Zn3HgS2Te2 in No. 160 was studied in HSE06, where its mean atomic volume equals 25.7 Å3/atom.
As measured, PbCl2 (Pnma) has a volume of 25.91 Å³/atom (diffraction). PbCl2 in Fm-3m was studied in r2SCAN, where its mean atomic volume equals 28.6 Å3/atom.
TiZrAs in No. 139 (at 10 GPa) was studied in r2SCAN, where its mean atomic volume equals 16.6 Å3/atom.
As measured, Ti2Pd3 (Cmcm) has a volume of 15.33 Å³/atom (diffraction). Ti2Pd3 in C2/m was studied in HSE06 (remark: doubtful: it relaxed to a cell whose proportions differ from the given one's by over 8%), where its mean atomic volume equals 15.2 Å3/atom.
strontium disulfide in No. 15 was studied in PBEsol, where its mean atomic volume equals 24.5 Å3/atom.
ScInAu2Se3S in No. 1 was studied in LDA (remark: doubtful: it relaxed to a cell whose proportions differ from the given one's by over 8%), where its mean atomic volume equals 22.3 Å3/atom.
Within HSE06, PbSi4C in No. 44 is found to have a mean atomic volume of 19.2 Å3/atom.
Within r2SCAN, PbSnCd2Ge2P2As2 in No. 1 ((100) plane strained biaxially by +0.8%) is found to have a mean atomic volume of 24.8 Å3/atom.
AlZnCuAu in No. 99 was studied in MS-PBEl, where its mean atomic volume equals 14.2 Å3/atom.
Within rVV10, InSbS3 in No. 12 ((100) plane strained biaxially by -0.5%) is found to have a mean atomic volume of 25.2 Å3/atom.
PtSiS3 in No. 12 was studied in r2SCAN+rVV10, where its mean atomic volume equals 20.9 Å3/atom.
Measurements on unstrained IrNb (P4/mmm) find a volume of 15.67 Å³/atom (diffraction). Within PBEsol, CuAu-type IrNb ((110) plane strained biaxially by +1.6%) is found to have a mean atomic volume of 15.7 Å3/atom.